First-principles data

Formula & Symmetry & Case & experiment & Functional & Result \\
\hline
pseudobrookite TiSc2O5 & - & - & - & DD-r2SCANH & DD-r²SCANH Eg(min. direct) − Eg(fundamental) 0.09 eV \\
RhNbO4 & I41md & - & - & DD-RSH-CAM with spin-orbit coupling & calculated electronic band gap 3.03 eV \\
I-WCu2Se4 & - & - & - & HSE06 & calculated electronic band gap 2.03 eV \\
CaCo2O4 (calcium cobalt oxide) & No. 10 & temperature: 300 & - & Boltzmann equation in PET-MAD, on a structure that the potential relaxed and DFT didn't & average lattice thermal conductivity at 300 K from the Boltzmann transport equation with a machine-learned potential 22.16 W/m·K; maximum directional lattice thermal conductivity κ_lat at T = 300 K (BTE with MLIP force constants) 30.67 W/m·K; smallest principal value of the MLIP-based BTE lattice thermal conductivity tensor at 300 K 10.01 W/m·K; ratio of κL along the most conductive direction to that along the least conductive at 300 K (Boltzmann transport, ML interatomic potential) 3.06; isotropic average of κl at 300 K in the absence of isotopic disorder (MLFF-based Boltzmann transport calculation) 22.38 W/m·K; average phonon linewidth-to-frequency ratio at 300 K from the Boltzmann transport equation with a machine-learned interatomic potential 0.90 % \\
Ti2TlC & P63/mmc & (0001) surface & - & r2SCAN & surface formation energy 1.75 J/m^2 \\
BaN3F & No. 194 & - & - & HSE06 & formation energy per atom -1.25 eV atom⁻¹ \\
NiPd2GaTe2 (nickel palladium gallium telluride) & No. 194 & - & - & r2SCAN & formation energy per atom -0.39 eV atom⁻¹ \\
V6Si2O13 & No. 2 & temperature: 300 & - & Boltzmann equation in r2SCAN+U & mean phonon Γ/ω (r2SCAN+U, 300 K) 0.9 %; proportion of κ_lat due to intermode phonon tunnelling at 300 K (Boltzmann transport, r²SCAN+U) 2.36 % \\
Al2PN & No. 122 & temperature: 300, grain: 20 & - & r2SCAN & r2SCAN Boltzmann-transport lattice thermal conductivity κl along the best-conducting direction at 300 K 71.53 W/m·K; direction-averaged phonon thermal conductivity of the isotopically pure crystal at 300 K from the Boltzmann transport equation with r2SCAN 69.98 W/m·K; four-phonon contribution to the total scattering rate of heat-carrying phonons at 300 K (BTE, r2SCAN) 3.0 %; phonon mean free path at 50% cumulative lattice thermal conductivity at 300 K (BTE, r2SCAN) 187.9 nm; lattice thermal conductivity along the a axis at 300 K from the Boltzmann transport equation with r2SCAN 71.53 W/m·K; b-axis lattice thermal conductivity at 300 K from the Boltzmann transport equation with r2SCAN 71.53 W/m·K \\
Y2SnO2S2 & R-3m & - & - & Meep, on r2SCAN with the gap of HSE06 & polarization extinction ratio (PER) of the wire grid at 193 nm 19.3 dB; wire-grid transmission for the passed polarisation at 193 nm 32 % \\
Ta2WMoN2 (tantalum tungsten molybdenum nitride) & No. 99 & - & - & r2SCAN & net magnetization 0.00 μB per atom \\
3C-AlN & - & temperature: 300, grain: 2 & AlN (P63mc): thermal conductivity = 250 W/(m K) (ceramic) & r2SCAN & lattice contribution to the c-axis thermal conductivity at 300 K from Boltzmann transport theory at the r2SCAN level 312.70 W/m·K \\
Ca3Al2Sb4 (calcium aluminum antimonide) & No. 58 & - & - & HSE06 & mean atomic volume 29.3 Å³ per atom \\
intermetallic Fe5Co2Sn & No. 166 & - & - & PBEsol & phonon-limited resistivity along the most conductive direction at 300 K 7.58 μΩ cm; mean current spin polarization ⟨P⟩ (e-ph scattering only) 87 %; abs(mean current spin polarization), e–ph scattering only 87 %; maximum spin polarization of the phonon-limited current over all directions 92 % \\
Zn4P6N12S & I-43m & - & density = 3.86 g/cm³ (cubic, X-ray density from lattice parameter) & r2SCAN & density 3.93 g/cm^3; signed distance to the hull of all other phases (positive above) -82 meV per atom; cohesive energy Ec 4.45 eV atom⁻¹ \\
(331)-oriented intermetallic HfPt2 surface & No. 225 & - & - & r2SCAN & surface formation energy 1.07 J/m^2 \\
ScTl3Si2Te6 & No. 163 & temperature: 600, bands: hse06, carriers: electrons, doping: 19 & - & r2SCAN's bands fitted to HSE06's (with spin-orbit coupling) & Eg used (HSE06+SOC) 1.19 eV \\
1T-SnSe2 & P-3m1 & temperature: 300 & thermal conductivity = 6.9 W/(m K) (single crystal, in the basal plane, 300 K, laser flash) & r2SCAN+rVV10 & largest principal value of the lattice thermal conductivity tensor at 300 K from r²SCAN with van der Waals interactions 9.7 W/m·K; direction-averaged phonon thermal conductivity of the isotopically pure crystal at 300 K from the Boltzmann transport equation with r2SCAN 7.12 W/m·K; four-phonon contribution to the total scattering rate of heat-carrying phonons at 300 K (BTE, r2SCAN) 4.8 %; phonon mean free path at 50% cumulative lattice thermal conductivity at 300 K (BTE, r2SCAN) 31.7 nm; lattice thermal conductivity along the a axis at 300 K from the Boltzmann transport equation with r2SCAN 9.71 W/m·K; b-axis lattice thermal conductivity at 300 K from the Boltzmann transport equation with r2SCAN 9.71 W/m·K \\
LaRbSiO4 & No. 19 & temperature: 300 & - & Boltzmann equation in r2SCAN & Tr(κL)/3 (r2SCAN, T = 300 K) 2.07 W/m·K; worst-direction phonon thermal conductivity kph at 300 K (Boltzmann transport, r2SCAN) 1.85 W/m·K; anisotropy factor κ_lat(max)/κ_lat(min) at T = 300 K from the BTE with the r2SCAN meta-GGA 1.27; mean fractional phonon linewidth at T = 300 K from r²SCAN Boltzmann transport calculations 2.20 %; proportion of κL due to wave-like phonon tunnelling at 300 K (Boltzmann equation, r2SCAN) 15.00 % \\
Mo2Si5 (molybdenum silicide) & No. 139 & - & - & PBEsol & bulk modulus K 196 GPa \\
WZnO3F2 & No. 12 & - & - & r2SCANh & ε∞ 3.09; lowest zone-centre optical mode frequency 62 1/cm; highest Γ-point phonon frequency including LO–TO splitting 1052 1/cm \\
Zn7InCrSn3ON11 & Pmn21 & - & - & Meep, on r2SCAN with the gap of HSE06 & polarization extinction ratio (PER) of the wire grid at 193 nm 55.9 dB; wire-grid transmission for the passed polarisation at 193 nm 28 % \\
Ge2Mo2N5 & P63/mmc & - & - & anisotropic Eliashberg theory in r2SCAN & Tc (anisotropic Eliashberg, r2SCAN) 0.4 K \\
Ra2HgSn & Amm2 & - & - & r2SCAN & density 7.53 g/cm^3; signed distance to the hull of all other phases (positive above) 69 meV per atom; cohesive energy Ec 2.23 eV atom⁻¹; DOS at the Fermi level 0.65 per eV per atom \\